Simulation summary

formula & symmetry & functional & remark & result & experiment \\
\hline
defect chalcopyrite Ga$_{2}$ZnS$_{4}$ & #82 & BLYP & - & unit-cell parameter a 5.489 Å; length of lattice vector c 10.709 Å & a = 5.274, c = 10.44 Å (defect chalcopyrite, 298 K, structure uncertain) \\
Ti$_{2}$Sm$_{2}$O$_{5}$S$_{2}$ & #139 & B3LYP & 4f levels left out & computed electronic band gap 2.3 eV & band gap = 2.13 eV \\